Calculated properties

- Ge$_7$Si$_5$ in #156, substitutional B impurity at the Si site (B$_\text{Si}$) (site 4 of 5), on 1 of 15 sublattice sites: GGA-PBEsol theoretical energy of the lowest unoccupied state relative to the highest occupied state 0.000 eV
- ordered Hf$_{0.75}$Zr$_{0.25}$Se$_2$, 2D form: GGA-PBEsol (remark: doubtful) electron effective mass 0.35 m₀
- GaIn$_3$GeTe$_5$ in #5, substitutional P impurity at the Te site (P$_\text{Te}$) (site 5 of 5), on 1 of 15 sublattice sites: r²SCAN DOS within ~0.4 eV of E$_F$ 0.365 states/eV per atom
- SnSi3 in P-3m1, (10-10) surface, 14.0 Å film, hydrogen-capped: DFT-LDA (remark: doubtful: the gap is so narrow that the bands may be crossed or inverted) theoretical minimum direct band gap 0.216 eV
- W4Ge3Si5 in Amm2, neutral W vacancy (next to 6 Ge and 4 Si), 24-atom cell: r2SCAN+rVV10 DOS within ~0.4 eV of E$_F$ 0.199 states/eV per atom
- CoW$_2$B$_2$ in #71: GGA-PBE average volume per atom 10.3 Å3/atom [measured: volume = 10.26 Å³/atom (diffraction)]
- InMg(110) in #123, film thickness 9.3 Å: PW91 DOS within ~0.2 eV of E$_F$ 0.457 states/eV per atom
- KIn4 in I4/mmm, Cs substituting for K, 1 in 5: GGA-PBE DOS within ~0.4 eV of E$_F$ 0.378 states/eV per atom
- TiRbPBr$_2$(11$\bar{2}$0) in #187, film thickness 4.2 Å: r²SCAN electron affinity (EA) 2.89 eV
- Pb$_3$Se$_2$Te(010) in #11, film thickness 6.6 Å: GGA-PBE electron affinity (EA) 3.87 eV
- BaTeO$_3$(001) in #11, film thickness 20.3 Å: HSE06@PBE theoretical minimum direct band gap 3.885 eV [measured: bulk BaTeO3 (P21/m): smallest direct gap = 3.8 eV (powder, diffuse reflectance)]
- In$_2$AlGa$_3$N$_6$ in #157: GGA-PBEsol minimum optical phonon frequency ω$_{min}$ at the Γ point (imaginary modes negative) 116.8 cm⁻¹
- LaYO3 in C2/m: optB88-vdW formation energy per atom -3.84 eV/atom
- ScAl2P3 in P-6m2, (11-20) surface, 3.6 Å film: GGA-PBEsol theoretical minimum direct band gap 0.600 eV
- CoFe$_3$ in #166, substitutional Ni impurity at the Co site (Ni$_\text{Co}$), Ni doping level: 20%: GGA-PBEsol lattice parameter along the a axis 7.911 Å, unit cell dimension c 2.429 Å, average nearest-neighbor distance at the 8-coordinate dopant site 2.439 Å, per-atom volume change ΔV/V$_0$ -0.028 %
- Mo$_2$WNa$_3$O$_6$ in #12: GGA-PBE smallest interatomic separation 2.122 Å
- ordered W$_{0.8}$Mo$_{0.2}$(010) in #69, film thickness 6.7 Å: optB88-vdW work function Φ 4.64 eV
- NaPdPSe₄ in Fmmm, neutral antisite phosphorus on the palladium sublattice, 28-atom cell, μi = μi(pure element): SevenNet-l3i5+D3(BJ) (machine-learned potential) formation energy E$_f$ 1.08 eV
- In2AlAs3 in I-4m2, (100) surface, 6.3 Å film: HSEsol electron affinity (EA) 4.56 eV
- Ca$_2$BaS$_3$(11$\bar{2}$0) in #164, film thickness 4.1 Å: HSE06@PBE theoretical minimum direct band gap 3.735 eV
- Zr$_3$CN$_2$ in #164: GGA-PBEsol lattice parameter along the a axis 3.255 Å, unit cell dimension c 7.942 Å
- AlGa$_2$In$_2$Sb$_5$(11$\bar{2}$0) in #160, film thickness 9.0 Å: BLYP electron affinity (EA) 3.43 eV
- Ga$_2$AlIn$_3$Se$_6$, 2D form: revTPSS (remark: doubtful: it includes the strain energy of another functional's geometry) formation energy per atom -0.54 eV/atom
- Sb$_6$SSe$_4$Te$_4$ in #8, 2D form, thickness 1 layer: rVV10 (remark: doubtful) ionization potential (IP) 5.49 eV
- ZrSiS(100) in #129, film thickness 8.8 Å: PET-MAD-S 1.6 (machine-learned potential) γ$_{surf}$ 1.79 J m-2
- ordered MoS$_{1.5}$Se$_{0.5}$ in #156, substitutional As impurity at the S site (As$_\text{S}$) (site 3 of 3), on 1 of 12 sublattice sites: r²SCAN (remark: doubtful: it includes the strain energy of another functional's geometry) substitution energy E$_{sub}$ 1.90 eV
- TlBiS2 in R-3m, (11-20) surface, 8.3 Å film: HSE06@PBE ionization potential (IP) 5.28 eV
- YRh2Si2 in I4/mmm, Au substituting for Rh, 1 in 10: rSCAN (remark: doubtful: it includes the strain energy of another functional's geometry) substitution energy E$_{sub}$ 1.90 eV
- CSi$_7$ in #1, neutral missing Si atom (v$_\text{Si}$) (site 6 of 7), C-rich, biaxial ε$_∥$ = -0.75% in (001) (ordered-cell indices), 32 atoms per supercell: DFT-LDA (remark: doubtful: it includes the strain energy of another functional's geometry) formation energy E$_f$ 2.65 eV
- Zn$_3$CaSe$_4$(010) in #38, film thickness 15.2 Å: r²SCAN work function Φ 4.64 eV
- Zr$_2$GeSiO$_8$ in #82, substitutional vanadium impurity at the Zr site (site 2 of 2), on 1 of 4 sublattice sites: optB86b-vdW+U net spin magnetization integrated over the cell 1 μ_B, largest single-site spin moment (m$_{max}$) 1.026 μ_B
- TiZrS$_2$Se$_2$ in #6: optB88-vdW average volume per atom 22.8 Å3/atom